## CrCuGa2Hf2Ir2 in P-4m2
GGA-PBEsol results
cell volume per atom: 15.0 A^3/atom

## C10H6F2N4 in P-1
BEEF-vdW results
cell volume per atom: 11.2 A^3/atom
experimental value: volume 10.78 Å³/atom (293 K, diffraction)

## monoclinic bismuth sesquioxide, -1% strain applied along the [100] axis
GGA-PBEsol results
cell volume per atom: 16.2 A^3/atom
experimental value: unstrained Bi2O3 (P21/c): volume 16.47 Å³/atom (diffraction)

## C22H12S4 in P-1, at 3 GPa
rVV10 results
remark: doubtful: the cell isn't fully relaxed
cell volume per atom: 9.6 A^3/atom
experimental value: C22H12S4 (P-1) at ambient pressure: volume 10.92 Å³/atom (93 K, diffraction)

## C5Si2TiV2 in P3m1
GGA-PBEsol results
cell volume per atom: 11.2 A^3/atom

## GeSbScSe4 in R3m, -0.8% biaxial strain parallel to (0001)
r²SCAN+rVV10 results
cell volume per atom: 24.9 A^3/atom

## Ag10Au2BiIn3 in Pmmm
r²SCAN results
cell volume per atom: 18.9 A^3/atom

## InSc4N5 in R-3m
r²SCAN results
cell volume per atom: 11.7 A^3/atom

## AgPdSc2 in Fm-3m
PET-OMat-S (machine-learned potential) results
cell volume per atom: 19.2 A^3/atom

## In3Al2Sb5 in C2/m
r²SCAN results
cell volume per atom: 26.3 A^3/atom

## Se2SnZn in P3m1
r²SCAN+rVV10 results
cell volume per atom: 27.5 A^3/atom

## Ta3V4 in I4/mmm
HSE06 results
cell volume per atom: 15.3 A^3/atom

## As2B4InP3 in R3m
rev-vdW-DF2 results
cell volume per atom: 15.1 A^3/atom

## Fe6SnSi in P4/mmm, +1.2% uniaxial strain along [110]
MACE-MPA-0 (machine-learned potential) results
cell volume per atom: 12.5 A^3/atom

## Na5CuN2 in I4/mmm
r²SCAN results
cell volume per atom: 23.0 A^3/atom

## As12LaOs4 in Im-3, -0.8% strain applied along the [111] axis
r²SCAN results
cell volume per atom: 18.5 A^3/atom

## UMo6S8 in R-3
PET-OMat-S (machine-learned potential) results
cell volume per atom: 18.0 A^3/atom

## WY2 in I4/mmm, at 2 GPa
TM results
cell volume per atom: 24.9 A^3/atom

## MgS3Se2Zn4 in Imm2
HSE06 results
cell volume per atom: 21.8 A^3/atom

## C3H5N3O8 in Cmc21, at 2 GPa
r²SCAN+D3(BJ) results
cell volume per atom: 9.1 A^3/atom
experimental value: C3H5N3O8 (Cmc21) at ambient pressure: volume 10.48 Å³/atom (293 K, diffraction)

## GaAl6P6Sb in R3m
GGA-PBEsol results
cell volume per atom: 21.5 A^3/atom

## O6Pb2TaZr in Fm-3m
r²SCAN results
cell volume per atom: 13.9 A^3/atom

## C26H12F6P2S4 in P-1
r²SCAN+D3(BJ) results
cell volume per atom: 11.5 A^3/atom

## Ba2Bi2Zn in Ibam, +2.4% strain applied along the [010] axis
HSE06 results
cell volume per atom: 38.5 A^3/atom
experimental value: unstrained Ba2Bi2Zn (Ibam): volume 36.96 Å³/atom (200 K, diffraction)

## Cd3S5Se2Zn4 in R3m
r²SCAN results
cell volume per atom: 22.8 A^3/atom

## HfS4V in I-4
r²SCAN results
cell volume per atom: 26.7 A^3/atom

## Al2Cu5Ni in Pmmm
r²SCAN results
cell volume per atom: 12.0 A^3/atom

## Ge3Pb in P-4m2, +1% biaxial strain parallel to (110)
r²SCAN results
cell volume per atom: 27.4 A^3/atom

## In3SiY3 in Imm2
r²SCAN results
cell volume per atom: 26.0 A^3/atom

## CO2 in Pbcn, at 1 GPa
r²SCAN+D3(BJ) results
cell volume per atom: 12.8 A^3/atom
experimental value: CO2 (Pa-3) at ambient pressure: volume 14.82 Å³/atom (150 K, diffraction)

## CuGeHf in P63/mmc
r²SCAN-L results
cell volume per atom: 15.9 A^3/atom

## Ca2Cl6Pb in P-31m, +1.5% biaxial strain parallel to (0001)
HSE06+D3 results
cell volume per atom: 30.3 A^3/atom